Calculated properties

MnPtTe2 (manganese platinum telluride) [Imm2] | DFT-PBEsol | magnetization M 0.87 μ_B/atom
Li5FeNi4O10 (lithium iron nickel oxide) [R-3m] | DFT-r2SCAN | magnetization M 0.45 μ_B/atom
intermetallic Mn2FeCo [Pmmm] | DFT-PBE | magnetization M 1.63 μ_B/atom
Mn2P2O7 [P21/c] | DFT-HSE06 (remark: not the ground state) | magnetization M 0.91 μ_B/atom
Ta3Fe2NiC (tantalum iron nickel carbide) [Fd-3m] | DFT-PBE | magnetization M 0.24 μ_B/atom
Ca2GeCrO5 [Cm] | PBE+U | magnetization M 0.15 μ_B/atom
MnTe (manganese telluride) [P63/mmc], under 0.5 GPa pressure | DFT-PBE | magnetization M 0.00 μ_B/atom
intermetallic FePtNi2 [Pmmm] | DFT-PBEsol | magnetization M 1.07 μ_B/atom
intermetallic PtPdNi2 [C2/m] | WC | magnetization M 0.52 μ_B/atom
Ca2GdPt3As3 (calcium gadolinium platinum arsenide) [I41md] | PBE+U | magnetization M 0.79 μ_B/atom
MnSi (manganese silicide) [F-43m] | PBE+D2 | magnetization M 1.30 μ_B/atom [lab value: MnSi (cubic B20, P213): saturation moment per atom = 0.2 μB (single crystal, SQUID magnetometry)]
BaCoSnS4 (barium cobalt tin sulfide) [I-4], constrained to the BaCoSnSe4 lattice | DFT-PBE | magnetization M 0.43 μ_B/atom